DFT results

[DFT-r2SCAN] tetragonal caesium superoxide, +2% biaxial strain in the (001) plane: volume = 23.9 Å³ per atom [measured: unstrained CsO2 (I4/mmm): volume 24.55 Å³/atom (diffraction)]
[DFT-r2SCAN] Ni₂PdCoSi₈ in Cm, -0.8% biaxial strain in the (010) plane: longest distance from Si to its first shell of neighbours = 2.934 Å, strain normal to the (010) plane = 0.671 %
[DFT-PBEsol] Ni2GeSi in P21/m, +2% biaxial strain in the (001) plane: volume = 12.7 Å³ per atom
[Vashishta (force field)] beta-tridymite silicon(IV) oxide, +2.4% biaxial strain in the (0001) plane, other dimensions held: energy relative to the unstrained cell = 6.095 meV/atom, mean in-plane stress, positive in tension = 2.229 GPa
[DFT-r2SCAN] Ta₂SiGe in Pmmm: volume = 16.2 Å³ per atom
[DFT-r2SCAN] Bi2RuAlO6 in P4/mmm: density of states within about 0.2 eV of the Fermi level = 0.213 states/eV per atom, spin polarisation near the Fermi level = -62.20 %, largest spin moment on one atom = 0.949 μB
[PET-OMat-S (machine-learned potential)] Nb₃Ta₂N₅ in P6̄m2, -0.8% biaxial strain in the (0001) plane: volume = 10.9 Å³ per atom
[DFT-PBEsol] PdCo₄Fe₅ in P4/mmm, +0.5% biaxial strain in the (001) plane: lattice constant a = 2.767 Å, lattice constant c = 14.98 Å, density = 8.998 g/cm³, mean distance to the nearest neighbour = 2.441 Å, shortest distance from Pd to its first shell of neighbours = 2.645 Å, longest distance from Pd to its first shell of neighbours = 2.767 Å